According to DFT (r2SCAN), CdF3In (Pm-3m) has a calculated minimum vertical band gap of 3.608 eV. According to r2SCAN+SOC, Hf2S3Se5Zr2 (P3m1) has a calculated minimum vertical band gap of 1.094 eV. At the DFT (PBEsol) level, Li2RhO2F (P-3m1) shows a calculated minimum vertical band gap of 1.654 eV. In the lab, unstrained BaO6Ta2 (tetragonal, P4/mbm) shows a band gap of 3.8 eV. At the hybrid DFT (HSE06) level, BaO6Ta2 (P-31m) (-3% biaxial strain in the (11-20) plane) shows a calculated minimum vertical band gap of 6.084 eV. At the HISS level, CdO16W4Zn3 (P2) (+1% biaxial strain in the (100) plane) shows a calculated minimum vertical band gap of 5.261 eV. At the hybrid DFT (HSE06) level, CdPb3S3Se (R3m) shows a calculated minimum vertical band gap of 1.924 eV and a hole conductivity effective mass (directional harmonic mean) of 0.704 m₀. At the GW (G₀W₀@r2SCAN) level, H4KNS4W (I-4) shows a calculated minimum vertical band gap of 3.906 eV. In experiments on unstrained GaN (P63mc), the band gap is 3.4 eV (bulk). At the DD-PBE0 level, GaN (R3m) (+0.8% biaxial strain in the (0001) plane) shows a calculated minimum vertical band gap of 3.084 eV. At the TASK level, ScInS2 (P63/mmc) shows a calculated minimum vertical band gap of 2.015 eV. At the DFT (r2SCAN) level, B3P2Sb (Imm2) (+1.2% uniaxial strain along [100]) shows a calculated minimum vertical band gap of 1.037 eV. In experiments on unstrained Ca3N2 (α, anti-bixbyite, Ia-3), the band gap is 1.55 eV. According to GW (G₀W₀@r2SCAN), Ca3N2 (P-3m1) (-2.4% biaxial strain in the (10-10) plane) has a calculated minimum vertical band gap of 3.010 eV. At the hybrid DFT (HSE06) level, ZrTiGe2O8 (Immm) (at 5 GPa) shows a calculated minimum vertical band gap of 3.216 eV. At the GW (G₀W₀@HSE06) level, Sr2PtO4 (Cmmm) (on the lattice of Ca2PtO4) shows a calculated minimum vertical band gap of 3.900 eV. Experimentally, N2 (Pa-3) has an optical gap of 8.5 eV (film, 6 K, VUV absorption). According to DD-PBE0, N (P63/mmc) (+1.5% uniaxial strain along [11-20]) has a calculated minimum vertical band gap of 14.56 eV. According to HISS, As4B2Ga3Sb (Cm) has a calculated minimum vertical band gap of 1.011 eV. At the r2SCAN+rVV10 level, Al4As4B3P3 (R3m) shows a calculated minimum vertical band gap of 0.870 eV. At the DFT (PBEsol) level, Li2Nb2SSe3 (P3m1) (-1.5% uniaxial strain along [11-20]) shows a calculated minimum vertical band gap of 1.281 eV. At the HSE03 level, zinc-blende SiGe (F-43m) (+1.5% shear strain between [001] and [110]) shows a calculated minimum vertical band gap of 2.314 eV. At the M06-SX level, RbKZn2Sb2 (P-3m1) shows a calculated minimum vertical band gap of 1.180 eV. At the CAM-B3LYP level, FH2MgRb (P4/mmm) shows a calculated minimum vertical band gap of 8.236 eV, a G_Hill of 36.27 GPa, an E_Hill of 86.52 GPa, a stiffness matrix element C11 of 69.92 GPa, a stiffness matrix element C12 of 28.48 GPa and a stiffness matrix element C13 of 31.78 GPa. According to DFT (PBEsol), GaIn2P3 (P3m1) (-2.25% biaxial strain in the (0001) plane) has a calculated minimum vertical band gap of 0.611 eV. Measurements on unstrained SZn (β, F-43m) find a band gap of 3.6 eV (0 K). At the hybrid DFT (HSE06) level, 10H-SZn (-1.5% biaxial strain in the (11-20) plane) shows a calculated minimum vertical band gap of 3.430 eV. At the DFT (r2SCAN) level, Br5CuLi4 (R3m) shows a calculated minimum vertical band gap of 2.043 eV. At the GW (G₀W₀@HSE06) level, Tl2AgRhH6 (P-3m1) shows a calculated minimum vertical band gap of 2.993 eV.